## CoGe4Pt3 (Pm, No. 6), -0.8% biaxial strain parallel to (010)
MACE-MPA-0 (machine-learned potential) results
E(ε) − E(0): 1.107 meV per atom
mean in-plane stress σ_∥ (positive = tensile): -1.399 GPa

## N8Si3Zr3 (Pm, No. 6), keeping the Ge3Si3N8 lattice
WC results
remark: doubtful
orientationally averaged effective hole mass (harmonic average): 0.759 mₑ

## S4SnW (P3m1, No. 156)
DFT (LDA) results
remark: doubtful: it includes the strain energy of another functional's geometry
heat of formation: -0.51 eV per atom

## tungsten
RPBE results
single-crystal elastic constant C44: 142.4 GPa
Hill-averaged Poisson ratio: 0.288
longitudinal wave speed c_L in a polycrystal: 5.114 km s⁻¹
aggregate shear-wave velocity V_S: 2.793 km s⁻¹
Debye temperature (elastic): 365.6 K
experiment: C44 = 151 GPa (bcc, single crystal, 298 K), Poisson's ratio = 0.28 (bcc), longitudinal speed of sound = 5.18 km/s (ultrasonic), transverse speed of sound = 2890 m/s (298 K, annealed), Debye temperature = 400 K (bcc)

## Al2Sn (I4/mmm, No. 139)
rev-vdW-DF2 results
remark: doubtful: it relaxed to a cell whose proportions differ from the given one's by over 8%
bulk modulus: 50 GPa

## copper indium diselenide (P-4m2, No. 115), -2% biaxial strain parallel to (001)
DFT (PBEsol) results
average volume per atom: 23.8 Å3/atom
experiment: unstrained CuInSe2 (I-42d): volume = 24.24 Å³/atom (diffraction)

## Ag3AuMg4 (Im-3m, No. 229), -2.25% biaxial (001) strain at constant perpendicular cell length
DFT (r2SCAN) results
mean nearest-neighbour (NN) spacing: 2.808 Å
shortest Mg–X distance (X in the first shell): 2.808 Å
maximum distance from Mg to its first-shell neighbors: 2.808 Å

## Cd2GeO6Sn (R3, No. 146)
DFT (r2SCAN) results
theoretical direct band gap: 1.217 eV

## In4S2SeTe (P3m1, No. 156), +3% biaxial (0001) strain at constant perpendicular cell length
PBE+D3(BJ) results
E(ε) − E(0): 12.75 meV per atom
mean in-plane stress σ_∥ (positive = tensile): 2.192 GPa

## pyrochlore Bi2O7Rh2
SevenNet-l3i5 (machine-learned potential) results
average volume per atom: 12.8 Å3/atom

## HfN3TiZr (P3m1, No. 156), -2.4% biaxial strain parallel to (0001)
optB88-vdW results
electronic density of states near the Fermi level (within about 0.2 eV): 0.344 states/eV per atom

## CuNi (Cmmm, No. 65)
DFT (r2SCAN) results
average v_F: 3.731 10⁵ m/s

## HfSnPt2S8 (C2/m), on the lattice of TiSnPt2S8
DFT (PBE) results
electron effective mass: 0.37 mₑ

## AgCNS (P63mc, No. 186)
PET-MAD-S 1.6 (machine-learned potential) results
average volume per atom: 23.0 Å3/atom
experiment: AgCNS (C2/c): volume = 18.00 Å³/atom (293 K, diffraction)

## BrFRb2 (P4/mbm, No. 127), +1% uniaxial strain parallel to [100]
DFT (r2SCAN) results
average volume per atom: 30.7 Å3/atom

## La2NiO4 (Fmmm)
DFT (PBE) results
unit cell dimension a: 5.498 Å
lattice constant b: 5.501 Å
unit cell dimension c: 12.55 Å
density: 7.010 g/cm³
mean nearest-neighbour (NN) spacing: 2.138 Å
experiment: density = 7.02 g/cm³ (powder, 298 K, from literature cell parameters, X-ray density)

## tetragonal rutile vanadium dioxide, +2% uniaxial strain parallel to [001]
r²SCAN+rVV10 results
electronic density of states near the Fermi level (within about 0.2 eV): 0.466 states/eV per atom
spin polarisation in the vicinity of the Fermi level: 100 %
maximum local spin moment: 1.122 μ_B

## zinc tin phosphide (I-42d, No. 122), keeping the ZnGeP2 lattice
DFT (PBE) results
electron effective mass: 0.33 mₑ

## ReSTe (F-43m, No. 216)
PET-OMat-S (machine-learned potential) results
average volume per atom: 21.8 Å3/atom
experiment: volume = 21.11 Å³/atom (296 K, diffraction)

## BCu6HfZr (P4mm, No. 99)
vdW-DF-cx results
electronic density of states near the Fermi level (within about 0.2 eV): 0.784 states/eV per atom

## MgO3Zn2 (Imm2, No. 44), +2.4% uniaxial strain parallel to [001]
DFT (PBEsol) results
remark: doubtful
stress along the uniaxial loading direction (positive for tension): 1.447 GPa

## ordered Ga0.5Al0.5N (Cm, No. 8)
optB88-vdW results
remark: doubtful: it includes the strain energy of another functional's geometry
heat of formation: -1.14 eV per atom

## HfO4Sn (Cm, No. 8)
DFT (r2SCAN) results
density: 6.991 g/cm³
mean nearest-neighbour (NN) spacing: 1.989 Å
unit cell dimension a: 13.02 Å
lattice constant b: 3.968 Å
unit cell dimension c: 6.941 Å
cell angle beta (conventional cell): 106.8 °

## HfZr5N6 (C2/m), +0.75% biaxial strain in the (010) plane
PET-OMAD-S (machine-learned potential) results
average volume per atom: 11.8 Å3/atom